| Compound | Symmetry | Method | vL [km s⁻¹] | Shear-wave speed [km s⁻¹] | θ_Debye [K] | expt. |
|---|---|---|---|---|---|---|
| Ba | Im-3m | revTPSS | 2.12 | 1.27 | 101 | longitudinal speed of sound 2080 m/s (295 K), transverse speed of sound 1.28 km/s, Debye temperature 110 K (approximate value) |